Calculated properties

compound  symmetry  case  method  remark  result  lab value
Ni₃N₂  #167  -  MS-PBEl  -  density of states within about 0.2 eV of the Fermi level 1.027 states/eV per atom  -
LaLuP₂  #166  -  DFT-r2SCAN  -  density of states within about 0.2 eV of the Fermi level 0.070 states/eV per atom  -
V₃WC₄  #123  -  HSEsol  -  density of states within about 0.2 eV of the Fermi level 0.412 states/eV per atom; elastic constant C11 720.7 GPa; elastic constant C12 254.5 GPa; elastic constant C13 160.9 GPa; elastic constant C44 222.7 GPa  -
Hf₄BP₃  #221  at a pressure of 3 GPa  SCAN  -  density of states within about 0.2 eV of the Fermi level 0.329 states/eV per atom  -
NiAuIn  #74  -0.8% strain applied along the [010] axis  DFT-r2SCAN  -  density of states within about 0.2 eV of the Fermi level 0.448 states/eV per atom; energy relative to the unstrained cell 0.313 meV/atom; uniaxial stress, positive in tension -0.559 GPa  -
Co₂Sn₃  #194  -  SCAN  -  density of states within about 0.2 eV of the Fermi level 0.682 states/eV per atom  -
CoRuCuAl2  P4mm  +1.8% shear strain between [001] and [100]  DFT (LDA)  -  density of states within about 0.2 eV of the Fermi level 0.711 states/eV per atom  -
Y₃Pt₂Ag₃  #189  -  TPSS  -  density of states within about 0.2 eV of the Fermi level 0.688 states/eV per atom  -
Rh₅Cu₂  #71  +1.2% strain applied along the [001] axis  DFT-r2SCAN  doubtful: the average over energy may be far from the value at the Fermi level itself, and can even change the other way  density of states within about 0.2 eV of the Fermi level 1.256 states/eV per atom  -
Ni₇Ge  #187  -  DFT-r2SCAN  -  density of states within about 0.2 eV of the Fermi level 1.224 states/eV per atom; spin polarisation near the Fermi level -69.90 %; largest spin moment on one atom 0.791 μB  -
Ca2Pt2GaSn3  Cm  -  DFT-r2SCAN  -  density of states within about 0.2 eV of the Fermi level 0.302 states/eV per atom  -
C15 NbCo₂  #227  -  DFT-HSE06  -  density of states within about 0.2 eV of the Fermi level 0.883 states/eV per atom; shear modulus (Hill average) 120.4 GPa; Young's modulus (Hill average) 311.9 GPa; elastic constant C11 405.6 GPa; elastic constant C12 178.1 GPa; elastic constant C44 125.0 GPa  Young's modulus = 290 GPa (nanoindentation)
Ce₂CN₂O₂  #164  cell parameters taken from Yb₂CN₂O₂  DFT-PBEsol  -  density of states within about 0.2 eV of the Fermi level 1.410 states/eV per atom; spin polarisation near the Fermi level 78.21 %; largest spin moment on one atom 0.820 μB  -
La₂V₂Si₃  #12  -  DFT-r2SCAN  -  density of states within about 0.2 eV of the Fermi level 0.829 states/eV per atom  -
V₃PtB₄  #47  -  DFT-PBEsol  -  density of states within about 0.2 eV of the Fermi level 0.801 states/eV per atom  -
W₂CoNiSi₂  #166  cell parameters taken from Ta₂CoNiSi₂  MGGAC  -  density of states within about 0.2 eV of the Fermi level 0.902 states/eV per atom  -